First-principles data

| Formula | Space group | experiment | Theory | Volume per atom [A^3/atom] |
|---|---|---|---|---|
| RbIBrCl | Pnma | - | r2SCAN+rVV10 | 34 |
| YRu3B2 | P6/mmm | volume = 13.13 Å³/atom (diffraction) | r²SCAN | 13 |